Calculations on K4CuIn5Se10 [P-1] with r2SCAN+rVV10 yield a magnetic moment of 0.00 μ_B/atom.
Calculations on ScVCrGa [F-43m] with r2SCAN, quasi-harmonic to first order yield a r2SCAN-calculated average linear thermal expansivity at room temperature of 15.4 ppm/°C, a mean αL (r²SCAN, 300–1000 K) of 16.1 ppm/°C, a r2SCAN-calculated mean Grüneisen constant at room temperature of 1.69 and a r2SCAN thermal pressure coefficient at room temperature of 4.10 MPa/K.
With HSE06, we obtain for ZnTi3O7 [Cc] an electronic contribution to the dielectric constant of 5.46, a minimum optical phonon frequency at q = 0 of 95 cm^-1 and a maximum phonon frequency ω_max at Γ (with NAC) of 880 cm^-1.
Calculations on the (112) surface of LiGe [I41/amd] with r2SCAN yield a surface formation energy of 0.38 J/m2.
With r2SCAN's bands fitted to HSE06's (with spin-orbit coupling), we obtain for NbRe5Te8 [P1] (temperature: 600, bands: hse06, carriers: holes, doping: 19) a band-gap energy of the bands employed, from HSE06 with spin-orbit coupling (SOC) of 0.71 eV.
With G0W0@r2SCAN, we obtain for InAlO3 [P6_3/mmc] a computed smallest vertical QP gap minus fundamental QP gap (G₀W₀ without e–h interaction) of 0.43 eV.
Calculations on the (21-30) surface of ZnBe31O32 [P3m1] with r2SCAN yield a surface formation energy of 1.54 J/m2.
Calculations on WRuB4 [P-6m2] with r2SCAN yield an enthalpy of formation of -0.31 eV atom⁻¹.
Calculations on BiNF [R3m] with r2SCAN+rVV10 yield a Drude plasma frequency for E ∥ a of 2.19 eV, a b-axis plasma energy ħω_p of 2.19 eV, a plasma frequency ωp along c of 0.55 eV and a largest plasma energy ħω_p along any direction of 2.19 eV.
With Boltzmann equation in PET-MAD, on a structure that the potential relaxed and DFT didn't, we obtain for YOF [P4/nmm] (temperature: 300, grain: 20) an orientationally averaged κph at room temperature from the BTE with MLIP force constants of 5.97 W/(m·K), a highest principal lattice thermal conductivity at room temperature from the Peierls–Boltzmann equation with a machine-learned force field of 7.02 W/(m·K), a lattice thermal conductivity along the least conductive direction at room temperature (BTE, machine-learned potential) of 3.87 W/(m·K), a κL anisotropy (max/min) at room temperature from the phonon BTE with an ML potential of 1.81, an average isotopically pure lattice thermal conductivity at room temperature (BTE, machine-learning potential) of 5.97 W/(m·K) and a mean ratio of phonon linewidth to phonon frequency at room temperature from the Boltzmann equation with MLIP force constants of 5.00 %.
With r2SCAN, we obtain for the (103) surface of Fe5SiB2 [I4/mcm] a surface formation energy of 2.48 J/m2.
With Boltzmann equation in r2SCAN, we obtain for ZnRh2O4 [Fd-3m] (temperature: 300) a BTE-calculated mean phonon thermal conductivity κph at room temperature using the r²SCAN functional of 52.62 W/(m·K), a lattice thermal conductivity along the least conductive direction at room temperature (BTE, r2SCAN) of 52.62 W/(m·K), a highest-to-lowest directional ratio of lattice thermal conductivity κl at room temperature obtained by solving the BTE with r2SCAN force constants of 1.00, an average relative linewidth ⟨Γ/ω⟩ at room temperature from the r2SCAN phonon Boltzmann equation of 0.34 % and an off-diagonal share of the lattice thermal conductivity at room temperature from r2SCAN Boltzmann transport of 0.78 %.
With HSE06, we obtain for Zn2Ga2Te3 [I4_1/amd] a computed electronic band gap of 0.52 eV.
Calculations on a LaRhPdSn2(11-2) slab [P2_1/m] with r2SCAN yield a work function φ of 4.00 eV.
With r2SCAN, we obtain for the (301) surface of ThOs4Sb12 [Im-3] (remark: may be polar) a surface formation energy of 1.19 J/m2.
Calculations on Si2Te3 [R-3m] with r2SCAN, for the best-conducting or the mean polarisation (remark: above a zero of ε1 at 1.31 eV that is too damped to count) yield a lowest plasmon excitation energy (polarization-averaged or polarized along the best-conducting direction) of 17.51 eV.
With r2SCAN, we obtain for BaLaGaO4 [P2_12_12_1] a modulus of elasticity in shear of 49 GPa and a Young's modulus of 128 GPa.
Calculations on Cu2SiTe3 [Pnnm] (temperature: 900, bands: hse06, carriers: holes, doping: 19) with AMSET without the carriers' screening of phonons (r2SCAN's bands fitted to HSE06's, with spin-orbit coupling) yield a POP share of the total hole scattering rate at 900 K (pure crystal) of 79 %, an inverse hole lifetime due to polar phonons in the impurity-free crystal at 900 K of 45.0 per ps and a p-type Seebeck coefficient S (10¹⁹ cm⁻³, 900 K, AMSET) of 405 μV K⁻¹.
Calculations on rhombohedral BaTiO3 [R3m] with r2SCAN yield an enthalpy of formation of -3.42 eV atom⁻¹. In the lab, BaTiO3 (P4mm) shows a formation enthalpy of -1660 kJ/mol (298 K, Barin's thermochemical tables).
With isotropic Eliashberg theory in r2SCAN, we obtain for Ca2ZnC6 [P-3m1] (spin-orbit: if heavy) a superconducting critical temperature Tc from the isotropic Eliashberg equations of 0.1 K.
Calculations on Cs6Ta5ReOCl4F30 [P1] with r2SCAN+rVV10 yield an average volume per atom of 19.1 Å³ per atom.
Calculations on Cu2MgTiS4 [I-4] with r2SCAN yield an enthalpy of formation of -1.06 eV atom⁻¹.
With HSE06, we obtain for PbDyBi3Si3O13 [P63] (remark: 4f levels left out) a computed electronic band gap of 5.02 eV.
Calculations on AgInSe2 [Pmc2_1] with r2SCAN+rVV10 yield a magnetic moment of 0.00 μ_B/atom.